Simulation summary

hexagonal zinc sulfide
functional: HSE06
calculated band gap: 3.55 eV
measured: band gap 3.87 eV

ZrSiC₂ (space group R3m), +2.25% uniaxial strain parallel to [0001]
functional: SevenNet-l3i5 (machine-learned potential)
volume: 14.1 Å³ per atom

Sr₃Ag (space group Pm-3m)
functional: PBEsol
density of states within about 0.4 eV of the Fermi level: 0.987 states/eV per atom
highest zone-centre vibration of the computed cell: 141.7 cm⁻¹

HfTaC₂ (space group P4/mmm)
functional: PBEsol
energy of formation: -0.86 eV per atom

AlB₂P₂As (space group I-4m2), +1.5% uniaxial strain parallel to [001]
functional: WC
energy relative to the unstrained cell: 2.111 meV/atom
uniaxial stress, positive in tension: 3.180 GPa

wurtzite cadmium sulfide (space group P6₃mc)
functional: PBE+D3(BJ)
volume: 25.6 Å³ per atom
measured: volume 25.12 Å³/atom (diffraction)

B2 ruthenium aluminide
functional: PBE
density of states within about 0.2 eV of the Fermi level: 0.800 states/eV per atom
mean Fermi velocity: 5.506 10⁵ m/s
Drude plasma energy (mean over directions): 7.665 eV
resistivity times mean free path, ρλ (mean over directions): 5.653 10⁻¹⁶ Ω m²

BN (space group F-43m), -1.5% biaxial strain in the (001) plane
functional: PBE
remark: without LO-TO splitting
top optical phonon: 1093 cm⁻¹
measured: unstrained BN (zinc blende (cubic), F-43m): highest zone-centre phonon 1056 cm⁻¹ (Raman scattering)

zinc-blende aluminum phosphide, at 4 GPa
functional: WC
calculated band gap: 1.37 eV
measured: AlP (sphalerite, F-43m) at ambient pressure: band gap 2.5 eV (298 K)

SnGe (space group Pmma)
functional: PBE+SOC
remark: doubtful
density of states within about 0.2 eV of the Fermi level: 0.090 states/eV per atom

antifluorite potassium telluride, under biaxial strain of +1% in the (001) plane
functional: PBE
mean electron mass: 0.29 electron masses

VNbCN (space group P3m1)
functional: LDA
density of states within about 0.2 eV of the Fermi level: 0.507 states/eV per atom
mean Fermi velocity: 3.680 10⁵ m/s